InGaO3 [R-3]; GGA-PBE; volume 11.6 Å³/atom; vs experimental value: InGaO3 (P63/mmc): volume 11.42 Å³/atom (diffraction)
tetragonal InLaSrO4 [I4mm]; DFT-LDA; hole mass (harmonic mean over directions) 0.710 m_e
tin(IV) sulfide, free-standing 2D crystal; HSE06@PBE; computed smallest direct gap 2.721 eV
orthorhombic GaBN2 [Pmm2]; r2SCAN+D3(BJ) (remark: doubtful); hole mass (harmonic mean over directions) 0.713 m_e
trigonal AlTi2N3 [P-3m1]; PET-OMat-S (machine-learned potential); bulk modulus 260 GPa
trigonal Al3PAs2 [P3m1]; DFT-LDA (remark: doubtful: it includes the strain energy of another functional's geometry); energy of formation -0.50 eV/atom
wurtzite aluminium phosphide, uniaxial strain ∥ [11-20]: +1%; GGA-PBEsol; mean transverse strain -0.266 %
cubic NbLi3S4 [P-43m]; WC; computed band gap 2.80 eV